Crystal; Space group; System; experiment; Theory; Remark; Result
double perovskite MgLa2GeO6; -; Ta on the La site (Ta_La), 1 in every 6 substituted; -; DD-RSH-CAM; -; "calculated largest energy gap near the Fermi level 4.217 eV; calculated occupied-unoccupied gap 4.217 eV"
periclase (MgO); -; Ga on the Mg site (Ga_Mg), 6.25% Ga-doped; undoped MgO (rocksalt, Fm-3m): band gap = 7.77 eV (300 K); PBEsol; doubtful: the moment doesn't fit the electron count, so bands are partly filled on this k-mesh; "calculated largest energy gap near the Fermi level 3.378 eV; calculated occupied-unoccupied gap 0.000 eV"
ScGaAlN3; P3m1; Hf substituting for Sc, 1 in 4; -; r2SCAN; -; "calculated largest energy gap near the Fermi level 1.611 eV; calculated occupied-unoccupied gap 0.000 eV"
Na2SrSnI6; R3; Se substituting for I (site 1 of 2), 1 in 18; -; HISS; -; "calculated largest energy gap near the Fermi level 2.690 eV; calculated occupied-unoccupied gap 0.950 eV; cell spin magnetic moment 1 μ_B; largest atomic spin magnetic moment 0.212 μ_B"
monoclinic Na2ScCrSe4; P2/m, #10; -; -; DD-r²SCANH; -; "calculated largest energy gap near the Fermi level 1.434 eV; calculated occupied-unoccupied gap 1.434 eV; largest atomic spin magnetic moment 3.156 μ_B"
monoclinic YSc2N3; P2_1/m, #11; -; -; HSE06; -; "calculated largest energy gap near the Fermi level 0.969 eV; calculated occupied-unoccupied gap 0.969 eV"
Pb5Sn3S4Se4; Pmm2; Al substituting for Sn (site 3 of 3), 1 in 6; -; HSE06; -; "calculated largest energy gap near the Fermi level 0.437 eV; calculated occupied-unoccupied gap 0.000 eV"
triclinic Mg2Cd2HgS5; P1, #1; Au on the Mg site (Au_Mg) (site 2 of 2), 1 in every 6 substituted; -; rMS-RPBEl; -; "calculated largest energy gap near the Fermi level 1.198 eV; calculated occupied-unoccupied gap 0.000 eV"
rhombohedral NaRhSe2; R3m, #160; Cl on the Se site (Cl_Se) (site 1 of 2), 12.5% Cl-doped; -; HSE06; -; "calculated largest energy gap near the Fermi level 1.188 eV; calculated occupied-unoccupied gap 0.000 eV"
orthorhombic SrSc2TiO6; Pmn2_1, #31; Y on the Sr site (Y_Sr), 1 in every 4 substituted; -; r²SCAN+D3(BJ)-ATM; -; "calculated largest energy gap near the Fermi level 3.027 eV; calculated occupied-unoccupied gap 0.500 eV"
beta-cristobalite SiO2; I-42d, #122; Ir on the Si site (Ir_Si), 25% Ir-doped; undoped SiO2 (quartz, P3121): band gap = 9.0 eV (approximate); HSE06; -; "calculated largest energy gap near the Fermi level 2.192 eV; calculated occupied-unoccupied gap 2.192 eV; cell spin magnetic moment 1 μ_B; largest atomic spin magnetic moment 0.507 μ_B"
rhombohedral LaSc3O6; R3, #146; Lu on the La site (Lu_La), 1 in every 4 substituted; -; HSEsol; -; "calculated largest energy gap near the Fermi level 5.954 eV; calculated occupied-unoccupied gap 5.954 eV"
rhombohedral LiNbF6; R-3, #148; O on the F site (O_F), 16.7% O-doped; -; PBEsol; -; "calculated largest energy gap near the Fermi level 3.263 eV; calculated occupied-unoccupied gap 0.306 eV"
β-As2Te3; R-3m; S substituting for As, 1 in 14; undoped As2Te3 (monoclinic, C2/m): band gap = 1.0 eV (0 K); SCAN; -; "calculated largest energy gap near the Fermi level 0.405 eV; calculated occupied-unoccupied gap 0.000 eV"
rhombohedral MgZn3SeTe3; R3m, #160; -; -; HSE06; -; "calculated largest energy gap near the Fermi level 2.299 eV; calculated occupied-unoccupied gap 2.299 eV"
tetragonal Ga2Te5; I4/m, #87; Rh on the Ga site (Rh_Ga), 1 in every 8 substituted; Ga2Te5 (I4/m): smallest direct gap = 1.36 eV (film, optical absorption corrected for scattering); HSE06; -; "calculated largest energy gap near the Fermi level 1.082 eV; calculated occupied-unoccupied gap 1.082 eV"